We ran DFT (r2SCAN) on a substitutional Si impurity at the Al site (SiAl) (next to 8 Al and 4 Rh) in Rh₂Al₅ (P6₃/mmc) (substituted fraction x = 1/20) and found that its substitution energy is 0.89 eV.
We ran ADP (force field) on elemental tantalum (Im3̄m) and found that its volume is 18.0 Å³/atom. In the lab, Ta (Im-3m) shows a volume of 18.01 Å³/atom (diffraction).
When a substitutional Sb impurity at the P site (SbP) (next to 2 Hf and 4 Zr) in ordered Hf₀.₂₅Zr₀.₇₅P (Pm3̄m) (substituted fraction x = 1/16) is calculated with DFT (r2SCAN), the substitution energy is 2.15 eV.
When the PbCO₂Cl(110) surface (C2/m) (t_film = 4.1 Å) is calculated with DFT (LDA), the ionization potential is 7.10 eV.
We ran EAM (force field) on FeCo₄Ni₄ (I4/mmm) and found that its volume is 11.1 Å³/atom.
When the FrVTe₂(001) surface (C2/c) (t_film = 8.5 Å) is calculated with DFT (r2SCAN), the magnetic moment is 0.50 μB/atom.
We ran DFT (r2SCAN) on a neutral B vacancy (VB) in uranium boron carbide (Cmcm) (calculated in a cell of 24 atoms) and found that its largest shift of a host atom is 0.220 Å.
We ran DFT (PBEsol) on the MnAuAg(100) surface (I4mm) (t_film = 8.3 Å) and found that its surface energy is 1.56 J/m2.
When a (100) film of SrScP (≈10-Å-thick layer, indices in the ordered crystal's lattice basis) is calculated with DFT (PBEsol), the density of states within about 0.2 eV of the Fermi level is 0.849 states/eV per atom.
We ran DFT (PBEsol) on BeZnS₂ (Pmn2₁) and found that its volume is 16.5 Å³/atom.
When the HfSe(100) surface (I4₁md) (t_film = 10.6 Å) is calculated with DFT (r2SCAN), the electron affinity is 4.07 eV.
When NaLiMnBr₂Cl₂ (Pm) is calculated with SCAN (remark: doubtful), the hole mass (harmonic mean over directions) is 2.396 m_e.
We ran PBEsol+SOC on NaCl-type dysprosium monoselenide and found that its calculated band gap is 0.00 eV.
We ran hybrid DFT (HSE06) on the HfMnIr₂(110) surface (Fm3̄m) (t_film = 4.4 Å) and found that its work function is 4.34 eV.
When O substituting for F in RuAgF6 (P-31c) (8.33% O) is calculated with TM, the net spin moment of the cell is 3 μB and the largest spin moment on one atom is 2.011 μB.
We ran r²SCAN-L on a substitutional Ca impurity at the Y site (CaY) in MgYScAl (F4̄3m) (substituted fraction x = 1/8) and found that its density of states within about 0.4 eV of the Fermi level is 0.649 states/eV per atom.